Simulation summary

BaTe₄O₉ in C2/c, #15 by PBE0 => formation enthalpy -1.34 eV atom⁻¹
diamond-cubic Ge by revPBE => computed energy band gap 0.00 eV
cristobalite-type BPO₄ by BEEF-vdW => computed smallest direct gap 7.65 eV
ZnEu₂Ge₂OS₆ in P-42₁m, #113 by PBE0 => unit-cell parameter a 9.435 angstrom, c 6.191 angstrom [experimental value: a = 9.397, c = 6.159 Å (powder XRD)]
rhombohedral CsGeCl₃ by r2SCAN-L => computed energy band gap 2.28 eV
Ga₃Co in P4₂/mnm, #136 by DFT (LDA) => formation enthalpy -0.32 eV atom⁻¹ [experimental value: formation enthalpy -118 kJ/mol (give or take 0.023, by high-temperature direct synthesis calorimetry)]
rhombohedral TiF₃ by OFR2 => spin moment per Ti atom 0.69 μ_B
chalcopyrite ZnGeAs₂ by vdW-DF2 => rigidity modulus μ of the isotropic aggregate 30.4 GPa, isotropic Young's modulus 74.5 GPa, Poisson coefficient ν in the isotropic approximation 0.227, elastic stiffness c11 73.8 GPa, elastic stiffness c12 31.0 GPa, elastic stiffness c13 31.5 GPa
Fe2SiO4 in Pnma by HSEsol => computed smallest direct gap 2.96 eV
FeCaSi₂O₆ in C2/c, #15 by vdW-DF3-opt2 => unit-cell parameter a 9.949 angstrom, unit-cell edge length b 8.848 angstrom, c 5.190 angstrom, unit cell parameter beta 103.50 ° [experimental value: a = 9.843, b = 9.007, c = 5.24 Å (1.4 K, powder neutron diffraction, on the paper's own axes)]
alpha-W₂YbKO₈ by optB88-vdW => magnetization M 0.08 Bohr magnetons per atom
calciotantite (Ta₄CaO₁₁), structure relaxed at the r²SCAN level by HISS => computed energy band gap 5.94 eV [experimental value: band gap 4.5 eV (optical transmission)]
hcp Mg in P63/mmc by revTPSS => elastic stiffness c33 67.9 GPa, elastic stiffness c44 19.4 GPa, elastic stiffness c66 18.9 GPa [experimental value: C33 61.7 GPa (hexagonal, single crystal, 293 K, ultrasonic), C44 16.4 GPa (single crystal, 298 K), C66 16.8 GPa ((C11-C12)/2 from experimental constants quoted from the AIP Handbook)]
CoPS₃ in C2/m, #12 by PBE+D3 => unit-cell parameter a 5.724 angstrom, unit-cell edge length b 9.907 angstrom, c 6.255 angstrom, unit cell parameter beta 107.95 ° [experimental value: a = 5.897, b = 10.216, c = 6.664 Å (monoclinic layered, single crystal, 250 K, single-crystal neutron diffraction, on the paper's own axes)]
LiNaHSiB₃O₈ in P2₁/c, #14 by PBEsol, Reuss's bound at 300 K, on the crystal relaxed again in that => incompressibility 49 GPa
ZrCa₃Si₂O₉ in P2₁/c, #14 by BLYP => average volume per atom 13.7 Å^3/atom [experimental value: volume 13.05 Å³/atom (diffraction)]